Computed values

DFT (PBEsol) run on tetragonal calcium rhodium silicide CaRhSi (P4/nmm) finished: resistivity–mean free path product in the basal plane = 15.91 10⁻¹⁶ Ω m², c-axis resistivity–mean free path product = 17.30 10⁻¹⁶ Ω m², Voigt-Reuss-Hill Poisson ratio ν_VRH = 0.228, longitudinal sound velocity vl (polycrystalline) = 5.432 km/s, transverse sound velocity vt of the polycrystalline aggregate = 3.223 km/s, elastic Debye temperature θD = 397.4 K
HSE06+D3 run on HfPtS4 (P-3m1), +1% biaxial strain in the (0001) plane finished: volume per atom = 20.9 Å³/atom
DFT (PBEsol) run on cubic rubidium sodium aluminum hydride Rb₂NaAlH₆ (Fm-3m) finished: calculated bandgap energy = 2.14 eV
TPSS run on Ta2ZrSi6 (C222) finished: volume per atom = 15.0 Å³/atom
DFT (PBEsol) run on rhombohedral niobium manganese silicide Nb₂Mn₃Si (R-3m) (remark: without LO-TO splitting) finished: highest-frequency Γ mode without LO–TO splitting = 494 cm-1
DFT (PBEsol) run on tetragonal Au₂CuSn intermetallic (P4/mmm) finished: lowest zone-center optical phonon frequency (negative if imaginary) = 23.24 cm-1
DFT (r2SCAN) run on D022 Ni₃Nb, +0.5% uniaxial strain along [110] finished: unit-cell edge length a = 3.614 angstrom, c lattice constant = 7.399 angstrom, ρ = 9.246 g/cc, avg. NN distance rNN = 2.548 angstrom, minimum first-shell coordination distance d_min of Ni = 2.548 angstrom, longest Ni–neighbour distance in the first coordination sphere = 2.586 angstrom [lab value: unstrained Ni3Nb (γ'' (body-centred tetragonal), I4/mmm): a = 3.624, c = 7.406 Å]
DFT (LDA) run on rhombohedral sodium cerium sulfide NaCeS₂ (R-3m) finished: net magnetic moment μ = 0.25 μB/atom
hybrid DFT (HSE06) run on trigonal Al₃Ga₃P₂Sb₄ (P3m1) finished: volume per atom = 26.2 Å³/atom
hybrid DFT (HSE06) run on trigonal MgYIr₂Ga₂ intermetallic (P-3m1), +2% biaxial strain in the (0001) plane (remark: without LO-TO splitting) finished: highest-frequency Γ mode without LO–TO splitting = 287 cm-1
DFT (r2SCAN) run on tetragonal tin silicide SnSi₁₁ (P-4m2), on the lattice of GeSi11 finished: avg. NN distance rNN = 2.348 angstrom, average Sn-site bond length (4 nearest neighbors) = 2.504 angstrom
MEAM (force field) run on hexagonal CSi₃ (P-6m2), +0.75% biaxial strain in the (0001) plane finished: lowest zone-center optical phonon frequency (negative if imaginary) = 64.33 cm-1
LDA (VWN) run on cubic barium lanthanum aluminum oxide BaLaAl₂O₆ (Fm-3m) finished: density of states within about 0.2 eV of the Fermi energy = 0.784 states/eV per atom
DFT (PBEsol) run on monoclinic Al₂Te₃ (aluminum telluride) (Cc) finished: calculated bandgap energy = 1.35 eV [lab value: Al2Te3 (phase not stated): band gap 2.5 eV]
PBE0-1/3+SOC run on hexagonal potassium sodium telluride KNaTe (P-62m) finished: volume per atom = 34.0 Å³/atom [lab value: KNaTe (Pnma): volume 33.78 Å³/atom (diffraction)]
DFT (PBEsol) run on MgCuAl (Imma) finished: bulk modulus K = 89 GPa
TM run on Zr4BN3 (Pm-3m) finished: volume per atom = 12.5 Å³/atom
WC run on orthorhombic TiSiO₄ (titanium orthosilicate) (C222₁), on the lattice of SnSiO4 finished: calculated Eg (direct) = 4.435 eV
PET-OMat-S (machine-learned potential) run on tetragonal ZnHg₂Se₂Te (I-4m2) finished: formation energy = -0.32 eV per atom
hybrid DFT (HSE06) run on monoclinic La₄Se₃SCl₄ (Pm) finished: calculated bandgap energy = 2.18 eV
PET-MAD-S 1.6 (machine-learned potential) run on Ti3MgN2 (P63/mmc) finished: formation energy = -1.36 eV per atom
PET-MAD-S 1.6 (machine-learned potential) run on BePbS2 (Pmc21) finished: volume per atom = 23.4 Å³/atom
DFT (PBEsol) run on monoclinic In₃AlN₂PAs (Cm) finished: density of states within about 0.4 eV of the Fermi energy = 0.122 states/eV per atom, highest Γ-point phonon frequency of the simulation cell = 665.3 cm-1, E_mix (ref. In₄N₂PAs and Al₄N₂PAs, both Cm) = -35.84 meV per atom
DFT (LDA) run on cubic rubidium lead zinc fluoride Rb₂PbZnF₆ (Fm-3m) finished: effective mass of electrons = 0.71 mₑ